* VO<sub>2</sub> in P3<sub>1</sub>21: GGA-PBE density 2.454 g/cm³, mean distance to the nearest neighbour 1.778 Å, lattice constant a 5.611 Å, lattice constant c 6.175 Å, mean distance from the V site to its 4 nearest neighbours 1.779 Å [measured: VO2 (monoclinic, P21/c): density 4.65 g/cm³ (X-ray density)]
* CaOsO<sub>3</sub> in I4/mcm: GGA-PBE density 7.670 g/cm³, mean distance to the nearest neighbour 2.066 Å, lattice constant a 5.616 Å, lattice constant c 7.643 Å, mean distance from the Os site to its 6 nearest neighbours 2.015 Å
* LuNiC2 in Amm2: GGA-PBEsol density 9.533 g/cm³, mean distance to the nearest neighbour 1.802 Å, lattice constant a 3.420 Å, lattice constant b 4.459 Å, lattice constant c 5.886 Å, mean distance from the Lu site to its 14 nearest neighbours 2.701 Å [measured: a = 3.447, b = 4.473, c = 5.979 Å (orthorhombic CeNiC2-type, Amm2 setting, powder XRD, on the paper's own axes)]
* Ba<sub>3</sub>Zr<sub>2</sub>Te<sub>7</sub> in I4/mmm: GGA-PBEsol density 5.712 g/cm³, mean distance to the nearest neighbour 2.988 Å, lattice constant a 5.554 Å, lattice constant c 28.04 Å, mean distance from the Te site to its first shell of neighbours 2.816 Å
* VCrSi<sub>2</sub> in P2<sub>1</sub>: GGA-PBEsol density 5.356 g/cm³, mean distance to the nearest neighbour 2.330 Å, lattice constant a 4.614 Å, lattice constant b 4.626 Å, lattice constant c 4.622 Å, β of the conventional cell 90.81 °
* PbCaRu<sub>2</sub>O<sub>6</sub> in I-42m: GGA-PBE density 7.444 g/cm³, mean distance to the nearest neighbour 2.102 Å, lattice constant a 5.506 Å, lattice constant c 8.027 Å, mean distance from the Pb site to its 8 nearest neighbours 2.652 Å
* InGaS2 in P63mc: PBE+D3(BJ) density 4.338 g/cm³, mean distance to the nearest neighbour 2.441 Å, lattice constant a 3.722 Å, lattice constant c 15.87 Å, mean distance from the S site to its 3 nearest neighbours 2.441 Å
* wurtzite BP: GGA-PBE density 2.954 g/cm³, mean distance to the nearest neighbour 1.963 Å, lattice constant a 3.198 Å, lattice constant c 5.303 Å, mean distance from the B site to its 4 nearest neighbours 1.969 Å [measured: BP (F-43m): density 2.9 g/cm³]
* YScInN<sub>3</sub> in C2/m, ordered, space group C2/m, 57% unlike pairs: r²SCAN density 6.199 g/cm³, mean distance to the nearest neighbour 2.287 Å, lattice constant a 10.39 Å, lattice constant b 4.736 Å, lattice constant c 6.671 Å, β of the conventional cell 108.5 °
* Sn<sub>4</sub>S<sub>5</sub>Se<sub>3</sub> in Cm, ordered, space group Cm, 46% unlike pairs: PBE+D3(BJ) density 5.109 g/cm³, mean distance to the nearest neighbour 2.624 Å, lattice constant a 24.37 Å, lattice constant b 3.735 Å, lattice constant c 6.459 Å, β of the conventional cell 105.4 °
* PtIr3GeSi3 in Pm: GGA-PBE density 12.79 g/cm³, mean distance to the nearest neighbour 2.426 Å, lattice constant a 5.544 Å, lattice constant b 3.492 Å, lattice constant c 6.226 Å, β of the conventional cell 90.50 °
* Hf<sub>7</sub>NbN<sub>8</sub> in C2/m: GGA-PBEsol density 13.39 g/cm³, mean distance to the nearest neighbour 2.223 Å, lattice constant a 10.02 Å, lattice constant b 4.487 Å, lattice constant c 8.971 Å, β of the conventional cell 116.7 °
* SnBi in Pm-3m: GGA-PBE density 9.142 g/cm³, mean distance to the nearest neighbour 3.381 Å, lattice constant a 3.904 Å, shortest distance from Bi to another atom 3.381 Å
* TaSbSe<sub>5</sub> in I4mm: GGA-PBEsol density 3.707 g/cm³, mean distance to the nearest neighbour 2.488 Å, lattice constant a 6.500 Å, lattice constant c 14.79 Å, mean distance from the Se site to its 2 nearest neighbours 2.625 Å
* Cd4MgSe2Te3 in Imm2: GGA-PBEsol density 5.339 g/cm³, mean distance to the nearest neighbour 2.722 Å, lattice constant a 4.487 Å, lattice constant b 4.488 Å, lattice constant c 31.34 Å, mean distance from the Mg site to its 4 nearest neighbours 2.773 Å
* In<sub>2</sub>Al<sub>2</sub>PBi<sub>3</sub> in Pmm2: GGA-PBEsol density 6.236 g/cm³, mean distance to the nearest neighbour 2.620 Å, lattice constant a 4.472 Å, lattice constant b 8.916 Å, lattice constant c 6.289 Å, mean distance from the Bi site to its 4 nearest neighbours 2.814 Å
* NbReS<sub>4</sub> in P-6m2: PBE+D3(BJ) density 6.382 g/cm³, mean distance to the nearest neighbour 2.424 Å, lattice constant a 3.251 Å, lattice constant c 11.58 Å, mean distance from the Nb site to its 6 nearest neighbours 2.453 Å
* KSrHfBiO<sub>6</sub> in F-43m: GGA-PBEsol density 7.199 g/cm³, mean distance to the nearest neighbour 2.223 Å, lattice constant a 8.257 Å, mean distance from the K site to its 12 nearest neighbours 2.919 Å
* RePdAs in P-62m: GGA-PBE density 13.52 g/cm³, mean distance to the nearest neighbour 2.648 Å, lattice constant a 7.417 Å, lattice constant c 2.844 Å, mean distance from the Re site to its 13 nearest neighbours 2.824 Å
* 2H-GaP: GGA-PBE density 4.008 g/cm³, mean distance to the nearest neighbour 2.381 Å, lattice constant a 3.882 Å, lattice constant c 6.395 Å, mean distance from the Ga site to its 4 nearest neighbours 2.384 Å [measured: GaP (F-43m): density 4.1297 g/cm³ (single crystal, 300 K); GaP (P63mc): a = 3.839, c = 6.34 Å (nanostructure, powder X-ray diffraction)]
* Si<sub>5</sub>Ge<sub>3</sub> in P-43m, (110) in-plane biaxial strain of -3%: GGA-PBEsol density 3.708 g/cm³, mean distance to the nearest neighbour 2.336 Å, shortest distance from Ge to its first shell of neighbours 2.348 Å, longest distance from Ge to its first shell of neighbours 2.378 Å, strain normal to the (110) plane 1.859 %
* ReMo3S5Te3 in P3m1: rev-vdW-DF2 density 7.025 g/cm³, mean distance to the nearest neighbour 2.525 Å, lattice constant a 3.268 Å, lattice constant c 26.00 Å, mean distance from the Re site to its 6 nearest neighbours 2.721 Å
* HfOTe in P3m1: r2SCAN+rVV10 density 9.010 g/cm³, mean distance to the nearest neighbour 2.379 Å, lattice constant a 3.567 Å, lattice constant c 5.388 Å, mean distance from the Hf site to its 6 nearest neighbours 2.502 Å
* LiCrO2 in C2/m: GGA-PBEsol density 4.462 g/cm³, mean distance to the nearest neighbour 2.001 Å, lattice constant a 4.849 Å, lattice constant b 2.905 Å, lattice constant c 5.074 Å, β of the conventional cell 108.7 °